First-principles data

PBE run on Ga3AlPAs3 in Cm finished: mean electron effective mass = 0.06 electron masses
PET-OMat-S (machine-learned potential) run on As1 Ga8 P7 in No. 216, +0.75% isotropic strain within the (111) plane finished: volume = 21.5 Å³ per atom
HSE06 run on Fe1 O3 Sc1 in No. 155, constrained to the FeAlO3 lattice finished: largest spin moment on one atom = 0.877 μB [lab value: unstrained Fe1 O3 Sc1 (R3c): ordered moment 3.71 μB (for Fe, 5 K, neutron powder diffraction)]
PBEsol run on orthorhombic-I hafnium oxide, (100) biaxial strain, ε_∥ = +1.6%, ε_⊥ = 0 finished: calculated smallest direct gap = 3.904 eV [lab value: unstrained HfO2 (phase not stated): smallest direct gap 5.9 eV]
PBEsol run on HfGeN2 in P4/mmm finished: volume = 11.5 Å³ per atom
PBEsol run on chalcopyrite magnesium silicon nitride finished: calculated band gap = 3.37 eV [lab value: MgSiN2 (wurtzite-type superstructure, orthorhombic, Pna21): band gap 5.6 eV (powder, X-ray absorption and emission spectroscopy)]
PBE+D3(BJ) run on Mo1 S3 Se1 W1 in No. 8, +3% isotropic strain within the (100) plane (remark: doubtful: the gap is so narrow that the bands may be inverted) finished: mean electron effective mass = 0.50 electron masses
PBE+D3(BJ) run on Br2 Cd1 Hg1 I2 in No. 115, under uniaxial strain of -1% in the [110] direction finished: calculated band gap = 1.26 eV